First-principles data

1. Ag (space group Fm-3m), (311) surface, 4.9 Å film: HISS density of states within about 0.2 eV of the Fermi energy 0.263 states/eV per atom
2. Nb2CN (space group P3m1, trigonal), (11-20) surface, d_slab = 6.2 Å: r2SCAN meta-GGA density of states within about 0.2 eV of the Fermi energy 0.494 states/eV per atom
3. Al2CuNi2 (space group R3m, rhombohedral), (11-20) surface, d_slab = 5.3 Å: HSE06 hybrid DFT density of states within about 0.2 eV of the Fermi energy 0.336 states/eV per atom
4. ZrSc2N3 (space group P-3m1, trigonal), (10-10) surface, d_slab = 8.3 Å: r²SCAN+SOC density of states within about 0.2 eV of the Fermi energy 0.355 states/eV per atom
5. WPdP2 (space group P63/mmc, hexagonal), (10-10) surface, d_slab = 11.8 Å: r2SCAN meta-GGA density of states within about 0.2 eV of the Fermi energy 0.386 states/eV per atom
6. Sc5GeTe4 (space group I4/m, tetragonal), (100) surface, d_slab = 13.7 Å: r2SCAN meta-GGA density of states within about 0.2 eV of the Fermi energy 0.674 states/eV per atom
7. Ir2Cr, (001)-oriented film, thickness ≈ 8 Å, indexed as {0001} in the underlying hexagonal cell, Pd substituted for the outermost Ir: r2SCAN meta-GGA (remark: doubtful) density of states within about 0.2 eV of the Fermi energy 0.930 states/eV per atom, spin polarization near E_F 44.17 %, maximum site-projected spin moment 3.291 μB
8. AuMgBa2, (110)-oriented film, about 8 Å thick, orientation given in the ordered crystal's axes, with copper in place of the outermost gold: r2SCAN meta-GGA density of states within about 0.2 eV of the Fermi energy 1.071 states/eV per atom
9. MnIr2Al4 (space group R-3m), (0001) surface, 6.7 Å film: HSE06 hybrid DFT density of states within about 0.2 eV of the Fermi energy 0.379 states/eV per atom, spin polarization near E_F -39.44 %, maximum site-projected spin moment 3.989 μB
10. Ti2Cr (space group I4/mmm), (101) surface, 8.7 Å film: DFT (PBEsol) density of states within about 0.2 eV of the Fermi energy 1.698 states/eV per atom
11. Ti2Co, (001) film, about 10 Å thick ({100} on the underlying cubic axes), with Zr for the outermost Ti: WC density of states within about 0.2 eV of the Fermi energy 1.111 states/eV per atom, spin polarization near E_F -11.79 %, maximum site-projected spin moment 0.873 μB
12. NbGeAs (space group P4/nmm, tetragonal): r²SCAN+D3(BJ) density of states within about 0.2 eV of the Fermi energy 0.277 states/eV per atom
13. Hf2Cu2Ga (space group P4/mbm): r2SCAN meta-GGA density of states within about 0.2 eV of the Fermi energy 0.479 states/eV per atom
14. CoRhSrAs2 (space group I-4m2, tetragonal), (100) surface, d_slab = 7.8 Å: HSE06 hybrid DFT density of states within about 0.2 eV of the Fermi energy 0.342 states/eV per atom
15. Ca3Zn2Ge4 (space group C2/m): r²SCAN+SOC density of states within about 0.2 eV of the Fermi energy 0.182 states/eV per atom
16. ZnRhY (space group P-62m, hexagonal), (10-10) surface, d_slab = 18.3 Å: r2SCAN meta-GGA density of states within about 0.2 eV of the Fermi energy 0.467 states/eV per atom
17. Zn3Fe4, (001)-oriented film, parent-cubic {100} orientation, with a thickness of about 10 Å: PBEsol+SOC density of states within about 0.2 eV of the Fermi energy 0.814 states/eV per atom, maximum site-projected spin moment 2.189 μB, maximum absolute local orbital moment 0.051 μB
18. IrCu, (110) film, about 8 Å thick ({110} on the underlying tetragonal axes), with Ru for the outermost Cu: BEEF-vdW density of states within about 0.2 eV of the Fermi energy 1.321 states/eV per atom
19. Zr2Co2Al (space group Immm), (010) surface, 15.6 Å film: DFT-LDA density of states within about 0.2 eV of the Fermi energy 0.876 states/eV per atom
20. PdSc, (110)-oriented film, t ≈ 9 Å, outermost Sc atoms replaced with Hf: DFT-LDA density of states within about 0.2 eV of the Fermi energy 0.851 states/eV per atom
21. Mn2ZrGe2 (space group I4/mmm), (100) surface, 7.5 Å film: DFT (PBEsol) density of states within about 0.2 eV of the Fermi energy 0.811 states/eV per atom, spin polarization near E_F 1.07 %, maximum site-projected spin moment 2.866 μB
22. SnNi3Pt4 (space group I4/mmm, tetragonal), (100) surface, d_slab = 9.7 Å: AM05 density of states within about 0.2 eV of the Fermi energy 1.347 states/eV per atom, spin polarization near E_F -46.52 %, maximum site-projected spin moment 0.691 μB
23. PdTa8 (space group I4/mmm, tetragonal), (100) surface, d_slab = 19.3 Å: HISS density of states within about 0.2 eV of the Fermi energy 0.660 states/eV per atom
24. Co5MoTi6 (space group Cmmm, orthorhombic), (010) surface, d_slab = 6.3 Å: vdW-DF-C09 (remark: doubtful) density of states within about 0.2 eV of the Fermi energy 0.762 states/eV per atom
25. MnPSe4 (space group C2/m, monoclinic), two-dimensional structure, number of layers: 1: HSE12s density of states within about 0.2 eV of the Fermi energy 0.336 states/eV per atom, spin polarization near E_F 13.08 %, maximum site-projected spin moment 3.899 μB
26. AlGa2MgCa, (100)-oriented film, t ≈ 11 Å, outermost Al atoms replaced with Ge: DFT (PBEsol) density of states within about 0.2 eV of the Fermi energy 0.431 states/eV per atom
27. AgNiO2 (space group C2/c): DFT-LDA density of states within about 0.2 eV of the Fermi energy 0.463 states/eV per atom, spin polarization near E_F 21.80 %, maximum site-projected spin moment 0.492 μB [experiment: AgNiO2 (2H hexagonal, charge-ordered sqrt3 x sqrt3 cell, P6322): ordered moment = 1.522 μB (for Ni, 4 K, neutron powder diffraction)]
28. SnAuPd3, (001)-oriented film, film thickness ~9 Å, plane indexed on the ordered lattice: DFT (PBEsol) density of states within about 0.2 eV of the Fermi energy 0.486 states/eV per atom
29. SnRhY2 (space group P21/m, monoclinic): optB88-vdW density of states within about 0.2 eV of the Fermi energy 0.507 states/eV per atom
30. LaPdIn2, (001) film, about 11 Å thick, with Sn for the outermost In: v2-sregTM density of states within about 0.2 eV of the Fermi energy 0.637 states/eV per atom
31. γ-CuTi-type AgTi, (101) surface, d_slab = 13.5 Å: r²SCAN+SOC (remark: doubtful) density of states within about 0.2 eV of the Fermi energy 0.692 states/eV per atom
32. AuMg2Sr (space group Cmcm, orthorhombic): r2SCAN meta-GGA density of states within about 0.2 eV of the Fermi energy 0.507 states/eV per atom